First-principles data

* Hf1 Ni1 Si1 (F-43m, #216), +2.25% uniaxial strain along [001]: SCAN volume 16 Å³ per atom
* Nb1 O6 Rb2 Ta1 (P4/mmm, #123): HSE06@PBE calculated smallest direct gap 3.780 eV
* Co7 Pd6 Pt1 (P4/mmm, #123), at 16 GPa: WC net magnetic moment 1.1 μB per atom
* As1 Ga1 (P63/mmc, #194): BLYP volume 22 Å³ per atom [experiment: As1 Ga1 (F-43m): volume = 22.59 Å³/atom (diffraction)]
* Mo1 N2 W1 (P3m1, #156), -1% biaxial strain in the (10-10) plane: DFT (PBE) lattice constant c 6.295 Å, density 10.82 g/cm³, mean distance to the nearest neighbour 1.981 Å, shortest distance from Mo to its first shell of neighbours 1.988 Å, longest distance from Mo to its first shell of neighbours 2.053 Å, strain normal to the (10-10) plane 1.387 %
* Ge1 N8 Si5 (Cc, #9), +2% biaxial strain in the (001) plane, other dimensions held: HSE06@PBE calculated smallest direct gap 5.412 eV
* Cr1 N2 Ta1 (P4/mmm, #123), spins ferromagnetic: DFT (PBE) density of states within about 0.4 eV of the Fermi level 0.439 states/eV per atom, spin polarisation near the Fermi level 4.56 %, largest spin moment on one atom 2.502 μB
* Ge1 Ru2 Si1 (P21, #4), +0.75% uniaxial strain along [010]: r2SCAN meta-GGA volume 14 Å³ per atom